First-principles data

Sn3GeO8 (I-42m) (+1.2% biaxial strain in the (001) plane) was studied in PBE, where its computed smallest direct gap equals 0.938 eV.
SiGe (Pmma) (+2.4% biaxial strain in the (100) plane) was studied in GFN1-xTB (tight binding) (remark: without LO-TO splitting), where its top zone-centre optical mode equals 415 cm^-1. In experiments on Si0.5Ge0.5 (diamond-type random alloy, Fd-3m), the highest zone-centre phonon is 490 cm⁻¹ (film, 300 K, Raman scattering).
hcp Ag (-1.2% biaxial strain in the (10-10) plane) was studied in EAM (force field), where its lowest zone-center optical phonon frequency (negative if imaginary) equals 80.13 cm^-1.
Within SevenNet-0 (machine-learned potential), SnCoCu2Se4 (C2) (+3% biaxial strain in the (001) plane) is found to have a cell volume per atom of 23.8 Å^3/atom. Measurements on unstrained SnCoCu2Se4 (I-42m) find a volume of 22.72 Å³/atom (diffraction).
C54 TiSi2 (Fddd) (-2% uniaxial strain along [001]) was studied in PET-OMat-S (machine-learned potential), where its E(ε) − E(0) equals 6.612 meV atom⁻¹ and its uniaxial stress σ (positive in tension) equals -7.630 GPa.
GaScCu2O4 (P-3m1) was studied in RPBE, where its bulk modulus B_0 equals 125 GPa.
MgCd3Se4 (Amm2) (on the lattice of MgCd3S4) was studied in PBE, where its directionally averaged hole effective mass (harmonic mean) equals 0.280 mₑ.
Hf5N5O2 (C2/m) (-0.8% biaxial strain in the (001) plane) was studied in PBE, where its lattice constant a equals 10.32 Å, its b-axis lattice constant equals 3.044 Å, its unit-cell edge length c equals 9.166 Å, its volumetric mass density equals 11.89 g/cm3, its average nearest-neighbour interatomic distance equals 2.164 Å and its shortest center-to-vertex distance in the Hf coordination polyhedron equals 2.117 Å.
Within PBE, BiSbSe3 (R3m) (remark: doubtful: it includes the strain energy of another functional's geometry) is found to have an enthalpy of formation of -0.30 eV atom⁻¹.
Within PET-OMat-S (machine-learned potential), HfVCN (R3m) is found to have a bulk modulus B_0 of 248 GPa.
Cd2STe (R-3m) was studied in PET-OMAD-S (machine-learned potential), where its c44 equals 31.48 GPa, its Poisson's ratio from the Hill-averaged bulk and shear moduli equals 0.338, its polycrystalline P-wave velocity equals 3.708 km s⁻¹, its polycrystalline shear wave velocity equals 1.833 km s⁻¹ and its Θ_D (elastic) equals 214.6 K.
NbTaN2 (Imm2) was studied in WC, where its computed energy gap equals 0.00 eV.
Within SevenNet-0 (machine-learned potential), Ni3PtCo2Fe2 (Pmm2) (-1.6% uniaxial strain along [100]) is found to have an E(ε) − E(0) of 0.554 meV atom⁻¹ and a uniaxial stress σ (positive in tension) of -0.927 GPa.
Within PBEsol, MnIrB2P2 (P1) (at 4 GPa) (remark: doubtful: the cells may differ in a second way, such as a distortion that only some of them made, so their differences needn't come from the stated change) is found to have a DOS within ~0.2 eV of E_F of 0.155 states/eV per atom.
Within LDA, Al2PBr (P-6m2) (at 4 GPa) is found to have a cell volume per atom of 22.2 Å^3/atom.
Within mBJ, θ-Al2O3 (C2/m) (+2% uniaxial strain along [001]) is found to have a directionally averaged hole effective mass (harmonic mean) of 3.917 mₑ.
SnZrGe4Si2O16 (Cm) was studied in r2SCAN, where its shortest center-to-vertex distance in the Zr coordination polyhedron equals 2.015 Å and its d_max from Zr to its first coordination shell equals 2.110 Å.
Within r2SCAN+rVV10, Hg5PbS2Se4 (Cm) (remark: doubtful: it includes the strain energy of another functional's geometry) is found to have an enthalpy of formation of -0.24 eV atom⁻¹.
ZnHg2S2Se (I-4m2) was studied in rSCAN (remark: doubtful: it includes the strain energy of another functional's geometry), where its enthalpy of formation equals -0.49 eV atom⁻¹.
Al2Ga (P-3m1) (-1.5% uniaxial strain along [0001]) was studied in PBE, where its lowest zone-center optical phonon frequency (negative if imaginary) equals 66.89 cm^-1.
BaAg2Se2 (P-3m1) (on the lattice of BaAg2S2) was studied in HSEsol, where its computed energy gap equals 1.65 eV.
Pb5STe4 (I4/mmm) (+2% biaxial strain in the (001) plane, other dimensions held) was studied in AM05, where its effective mass of electrons equals 0.19 mₑ.
cristobalite-type BPO4 (I-4) was studied in PBEsol, where its volumetric mass density equals 2.738 g/cm3, its average nearest-neighbour interatomic distance equals 1.478 Å, its lattice constant a equals 4.385 Å, its unit-cell edge length c equals 6.674 Å and its mean bond length between the P site and its 4 nearest neighbours equals 1.538 Å. Experimentally, it has a density of 2.807 g/cm³ (tetragonal, X-ray density, hydrothermally grown) and a = 4.338, c = 6.651 Å (tetragonal, ordered low-cristobalite superstructure, 293 K, powder X-ray diffraction with LaB6 standard).
Within LDA, MoTiN2 (P-3m1) is found to have a DOS within ~0.2 eV of E_F of 0.273 states/eV per atom and an average v_F of 3.660 10⁵ m/s.
Within PBE+D3, SiO2 (P3121) (+2.4% biaxial strain in the (0001) plane) is found to have a cell volume per atom of 13.0 Å^3/atom. Measurements on unstrained SiO2 (P3221) find a volume of 12.56 Å³/atom (diffraction).
Within PBEsol, SnTiSr2O6 (P4/mcc) is found to have a volumetric mass density of 5.821 g/cm3, an average nearest-neighbour interatomic distance of 2.095 Å, a lattice constant a of 5.569 Å and a unit-cell edge length c of 8.054 Å.
Within LDA, Mo3TaS8 (P-6m2) (remark: doubtful: it includes the strain energy of another functional's geometry) is found to have an enthalpy of formation of -1.11 eV atom⁻¹.
Within HSE06+D3(BJ), InTe (C2/m) (remark: doubtful: the step to a band edge, which was taken from another method's bands, may not hold here) is found to have a computed smallest direct gap of 0.702 eV. In the lab, InTe (I4/mcm) shows a band gap of 0.22 eV (polycrystal, optical absorption).
Within r2SCAN, Th3B2C3 (P2/m) (-2% uniaxial strain along [001]) is found to have a DOS within ~0.2 eV of E_F of 0.319 states/eV per atom, an E(ε) − E(0) of 7.067 meV atom⁻¹ and a uniaxial stress σ (positive in tension) of -7.098 GPa.
Within PBE, a 2D form of Sn2HfS6 is found to have a computed smallest direct gap of 1.491 eV.
Within r2SCAN, MgHgIn4S8 (F-43m) (+4.5% biaxial strain in the (110) plane, other dimensions held) is found to have an average nearest-neighbour interatomic distance of 2.632 Å, a shortest center-to-vertex distance in the Mg coordination polyhedron of 2.563 Å and a d_max from Mg to its first coordination shell of 2.634 Å.
Within PBEsol, cubic PbTiO3 (Pm-3m) is found to have a lowest zone-center optical phonon frequency (negative if imaginary) of -147.0 cm^-1 and a direction-averaged optical dielectric constant of 8.634. As measured, PbTiO3 (P4mm) has an electronic permittivity of 7 (300 K).